{"compound": "MgZnPF", "space_group": "P-6m2", "method": "PET-MAD-S 1.6+D3(BJ) (machine-learned potential)", "mean atomic volume [Å^3/atom]": 16.9}
{"compound": "rock salt CV", "space_group": "Fm3̄m, cubic", "system": "(001) in-plane biaxial strain of +1.6%", "method": "DFT-PBE", "mean atomic volume [Å^3/atom]": 9.2, "expt.": "unstrained CV (Fm-3m): volume = 9.14 Å³/atom (diffraction)"}
{"compound": "Na3BS3", "space_group": "C2/c", "method": "SevenNet-0 (machine-learned potential)", "mean atomic volume [Å^3/atom]": 21.2, "expt.": "volume = 20.90 Å³/atom (diffraction)"}
{"compound": "ScAlN2", "space_group": "P4/mmm", "system": "-2% biaxial strain in the (001) plane", "method": "PET-MAD-S 1.6 (machine-learned potential)", "mean atomic volume [Å^3/atom]": 9.7}
{"compound": "S", "space_group": "P3₁21, trigonal", "method": "SevenNet-0 (machine-learned potential)", "remark": "doubtful: it relaxed to a cell whose proportions differ from the given one's by over 8%", "mean atomic volume [Å^3/atom]": 31.4, "expt.": "S (Fddd): volume = 25.32 Å³/atom (diffraction)"}
{"compound": "Sc5In2N7", "space_group": "C2/m", "system": "C2/m order with 48% unlike pairs", "method": "DFT-r2SCAN", "mean atomic volume [Å^3/atom]": 11.7}
{"compound": "bcc Fe", "system": "(001) in-plane biaxial strain of +3%", "method": "DFT-PBE", "mean atomic volume [Å^3/atom]": 11.7, "expt.": "unstrained Fe (Im-3m): volume = 11.78 Å³/atom (diffraction)"}
{"compound": "D022 Al₃Zr", "space_group": "I4/mmm, tetragonal", "method": "DFT-PBE", "mean atomic volume [Å^3/atom]": 17.7}
{"compound": "BrI₂PbRb", "space_group": "Pmmm, orthorhombic", "system": "at a pressure of 4 GPa", "method": "DFT-PBEsol", "mean atomic volume [Å^3/atom]": 36.3}
{"compound": "1T-Se₂Ta", "system": "(0001) in-plane biaxial strain of -0.75%", "method": "PBE+D3(BJ)", "mean atomic volume [Å^3/atom]": 20.7, "expt.": "unstrained Se2Ta (P63/mmc): volume = 21.58 Å³/atom (diffraction)"}
{"compound": "CLaLuO", "space_group": "R3m, rhombohedral", "method": "SevenNet-0 (machine-learned potential)", "mean atomic volume [Å^3/atom]": 16.6}
{"compound": "Al₂Ga₂N₃P", "space_group": "P3m1, trigonal", "method": "PET-OMat-S (machine-learned potential)", "mean atomic volume [Å^3/atom]": 13.1}